DFT results

Task: estimate the r2SCAN+D4 result for cubic InP (F-43m).
Answer: longitudinal sound speed 4.95 km/s, S-wave velocity VS 2.69 km/s and θ_Debye 301 K
As measured, it has a longitudinal speed of sound of 5.16 km/s, a transverse speed of sound of 3.103 km/s (zincblende, 300 K, one of two shear modes) and a Debye temperature of 420 K.

Task: estimate the r2SCAN result for FeI2 (P-3m1).
Answer: average volume per atom 33.7 Å3/atom

Task: estimate the r2SCAN0 result for ZnAl₂O₄ spinel (structure relaxed at the r²SCAN level).
Answer: computed Eg^dir 7.18 eV

Task: estimate the HSE06 result for BaGd2CuO5 (Pnma).
Answer: E_f -2.74 eV atom⁻¹

Q: What does r2SCAN0 give for Sm₄GaSbS₉ (Aea2)?
A: The average volume per atom is 22.9 Å3/atom.
Experiment gives it a volume of 22.52 Å³/atom (293 K, diffraction).

Q: What does BEEF-vdW give for Ba₂YInSe₅ (Cmc2₁)?
A: The average volume per atom is 31.4 Å3/atom.
When it is measured, the volume is 29.37 Å³/atom (153 K, diffraction).

Q: What does HSE06 give for Ruddlesden–Popper Sr3Ti2O7 (I4/mmm)?
A: The computed energy band gap is 3.47 eV.
When Sr3Ti2O7 (I4/mmm) is measured, the band gap is 3.44 eV (powder, 295 K, diffuse reflectance).

Task: estimate the G0W0@r2SCAN, plus r2SCAN's shift by spin-orbit coupling result for cotunnite (PbCl2) (Pnma) (on the r2SCAN+rVV10 structure).
Answer: computed energy band gap 5.00 eV
When it is measured, the band gap is 4.88 eV (orthorhombic, 298 K).

Q: What does AM05, Reuss's bound, as under hydrostatic pressure give for PdCrO₂ (R-3m)?
A: The incompressibility is 154 GPa.

Task: estimate the LDA result for Cd₂SnO₄ (Pbam).
Answer: average volume per atom 12.2 Å3/atom
Experimentally, it has a volume of 12.51 Å³/atom (diffraction).

Task: estimate the HSE06 result for monoclinic NiP₂.
Answer: E_f -0.50 eV atom⁻¹
In experiments on NiP2 (C2/c), the formation enthalpy is -129.3 kJ/mol (298 K, relative to white phosphorus).

Task: estimate the SCAN result for Heusler Ru₂MnGe.
Answer: Mn spin moment 3.31 μ_B
Experimentally, Ru2MnGe (Fm-3m) has an ordered moment of 3.8 μB (for Mn, neutron diffraction).

Q: What does PBE0 give for Pb₂Nb₂O₃(SeO₃)₄ (C2/c)?
A: The E_f is -1.49 eV atom⁻¹.

Q: What does PBE+U give for alpha-FeP₄ (P2₁/c)?
A: The computed energy band gap is 1.21 eV.
When it is measured, the band gap is 0.32 eV (monoclinic, 300 K, thermal gap, twice the resistivity activation energy, resistivity vs temperature).

Q: What does rVV10 give for D03 Fe₃Ga?
A: The unit cell dimension a is 5.775 angstrom.
Experiment gives it a = 5.812 Å.

Task: estimate the r2SCAN+D3 result for euclase (BeAlSiO₄(OH)).
Answer: computed energy band gap 6.42 eV

Q: What does PBE+D3 give for rock-salt NbC?
A: The average volume per atom is 11.0 Å3/atom.
Measurements on NbC (Fm-3m) find a volume of 11.16 Å³/atom (diffraction).

Q: What does PET-OMat, Reuss's bound at 300 K, on a structure that the potential relaxed and DFT didn't give for BeAl2O4 (Pnma)?
A: The incompressibility is 203 GPa.
In experiments on BeAl2O4 (Pnma), the bulk modulus is 240 GPa (chrysoberyl, single crystal, 298 K, adiabatic).

Q: What does r2SCAN give for CsCl-type TlBr (at the r2SCAN+rVV10 geometry) (remark: of the electrons alone, at long wavelengths)?
A: The refr. index is 2.38 and the n_max − n_min is 0.000.
As measured, it has a refractive index of 2.371.

Q: What does r2SCAN0 give for hexagonal Laves phase ZrAl₂?
A: The unit cell dimension a is 5.276 angstrom and the lattice parameter c is 8.689 angstrom.
When ZrAl2 (P63/mmc) is measured, a = 5.271, c = 8.758 Å (C14).

Task: estimate the LAK result for spinel CoCr₂O₄.
Answer: unit cell dimension a 8.409 angstrom
Experimentally, it has a = 8.332 Å (spinel, X-ray diffraction).

Task: estimate the PBEsol+U result for NiO (Fm-3m) (remark: on the crystal relaxed again in that).
Answer: optical permittivity ε_opt 5.35
In experiments on it, the electronic permittivity is 5.4.

Task: estimate the LAK result for CaTi2O4-type MgCr₂O₄.
Answer: E_f -2.60 eV atom⁻¹
When MgCr2O4 (Fd-3m) is measured, the formation enthalpy is -2.641 eV/atom (298 K).

Q: What does revPBE+D3 give for RbClO3 (R3m) (remark: without LO-TO splitting)?
A: The maximum zone-center phonon frequency (no LO-TO splitting) is 896 cm^-1.